Within DFT (PBE), CdZn3Te4 (Amm2) (uniaxial [001] strain of +1.6%) is found to have an E_strain of 0.832 meV atom⁻¹ and a σ (uniaxial, tension positive) of 0.577 GPa.

Within DFT (PBEsol), Ga3RuC4 (Immm) is found to have a lowest q = 0 optical phonon frequency ν_opt (minus sign if imaginary) of 83.16 cm-1.

Within r2SCAN meta-GGA, ZrTiS4 (P2/c) is found to have a volume of 22.1 Å³ per atom.

Within PET-MAD-S 1.6 (machine-learned potential), MgSnO3 (Pm-3m) is found to have a bulk modulus of 178 GPa.

AgMg2GaSe4 (Pmn21) (+1.2% biaxial strain in the (010) plane) was studied in CHGNet 0.3.0 (machine-learned potential), where its volume equals 26.5 Å³ per atom.

Within DFT (PBE), Ni3Ag3Sb2 (P4mm) (remark: doubtful: it includes the strain energy of another functional's geometry) is found to have an E_form of 0.06 eV atom⁻¹.

Hf2TiIrSi4 (Pm) (uniaxial [010] strain of -0.75%) was studied in r2SCAN meta-GGA, where its distance from titanium to the furthest atom in its first coordination sphere equals 2.820 Å and its mean transverse normal strain equals 0.305 %.

SnSeS (P1) (biaxial ε∥ = +0.5%, (001) plane) was studied in DFT-LDA, where its electron effective mass m* equals 0.27 m₀.

Within MACE-MPA-0 (machine-learned potential), MnCoPtNi (Pmmm) is found to have a volume of 12.9 Å³ per atom.

Within DFT-LDA, MoPt5 (Cm) (+2% biaxial strain in the (001) plane) is found to have a distance from molybdenum to the furthest atom in its first coordination sphere of 2.928 Å and an out-of-plane strain normal to (001) of -2.345 %.

Hf2Ti3N5 (R-3m) (uniaxial [11-20] strain of +1%) was studied in MACE-MPA-0 (machine-learned potential), where its volume equals 10.5 Å³ per atom.

Within PBE+U, CsKNiF4 (P4/mmm) is found to have an E_form of -2.72 eV atom⁻¹.

Within DFT (PBE), YTlGe (Cmcm) is found to have an E_form of -0.40 eV atom⁻¹.

MoSiC2 (P3m1) (biaxial ε∥ = +1%, (10-10) plane) was studied in WC (remark: doubtful: the average over energy may be far from the value at the Fermi level itself, and can even change the other way), where its electronic DOS in a window of about ±0.2 eV centered on the Fermi energy equals 0.316 states/eV per atom.

CoPtNi2 (Pmmm) was studied in r2SCAN meta-GGA, where its magnetization M equals 0.95 μB/atom.

TiW3C2 (P63/mmc) was studied in BLYP (remark: doubtful: it includes the strain energy of another functional's geometry), where its E_form equals 0.13 eV atom⁻¹.

Within DFT (PBEsol), TiNbMo2 (Fm-3m) is found to have an electronic DOS g(EF) of 1.124 states/eV per atom, a mean magnitude of the group velocity on the Fermi surface of 5.001 10⁵ m/s, an arithmetic mean of the Voigt and Reuss shear moduli of 47.44 GPa, a modulus of elasticity (Hill average) of 132.2 GPa, a second-order elastic constant C11 of 309.7 GPa and a second-order elastic constant C12 of 155.9 GPa.

Hf4ZrSe10 (P-3m1) (biaxial ε∥ = -2.4%, (0001) plane) was studied in r2SCAN+D3(BJ), where its volume equals 24.2 Å³ per atom.

Within EAM (force field), CoPd2Ni (P3m1) is found to have a lowest q = 0 optical phonon frequency ν_opt (minus sign if imaginary) of 66.90 cm-1.

ZnTiO3 (C2/m) was studied in MACE-MPA-0 (machine-learned potential) (remark: without LO-TO splitting), where its highest optical phonon frequency at Γ equals 791 cm-1.

CuBiSe2 (R3m) was studied in SevenNet-0 (machine-learned potential), where its volume equals 28.0 Å³ per atom.

B5AlN6 (R3) (+2% strain along the [0001] axis, no transverse cell relaxation) was studied in GFN1-xTB (tight binding), where its E_strain equals 5.461 meV atom⁻¹ and its σ (uniaxial, tension positive) equals 12.60 GPa.

AgCu2Al3 (Fmm2) (biaxial ε∥ = +1.6%, (001) plane) was studied in r2SCAN meta-GGA, where its electronic DOS in a window of about ±0.2 eV centered on the Fermi energy equals 0.279 states/eV per atom, its E_strain equals 3.244 meV atom⁻¹ and its average in-plane stress (σxx + σyy)/2 (tensile > 0) equals 2.339 GPa.

InAl3O6 (R32) (ordered R3 structure with 38% unlike-atom pairs) was studied in DFT (PBE), where its electron effective mass m* equals 0.34 m₀.

Within DFT (PBEsol), Ba3Si2 (P43212) is found to have a calculated E_gap of 0.41 eV.

W2AlN (P63/mmc) was studied in PET-OMat-S (machine-learned potential), where its lowest q = 0 optical phonon frequency ν_opt (minus sign if imaginary) equals 42.45 cm-1.

FeRu (P4/nmm) (+1.5% biaxial strain in the (001) plane) was studied in DFT (PBEsol), where its magnetization M equals 1.08 μB/atom.

Within TPSS, MgO is found to have a volume of 9.5 Å³ per atom. Experimentally, it has a volume of 9.34 Å³/atom (diffraction).

Li2PNO2 (Cmc21) (biaxial ε∥ = +3%, (010) plane) was studied in DFT (PBE), where its mean electronic dielectric constant ε∞ equals 2.962 and its n∞ (orientational average) equals 1.721.

Within PET-MAD-S 1.6 (machine-learned potential), MgPb2Hg3S6 (P4/mmm) is found to have an E_form of -0.51 eV atom⁻¹.

Within GW (G0W0@PBE), Mo2SSe3 (P-6m2) is found to have a calculated E_gap of 0.76 eV.

h-TiAl2 (uniaxial [100] strain of -1.2%) was studied in DFT (PBE), where its distance from titanium to the furthest atom in its first coordination sphere equals 2.999 Å and its mean transverse normal strain equals 0.308 %.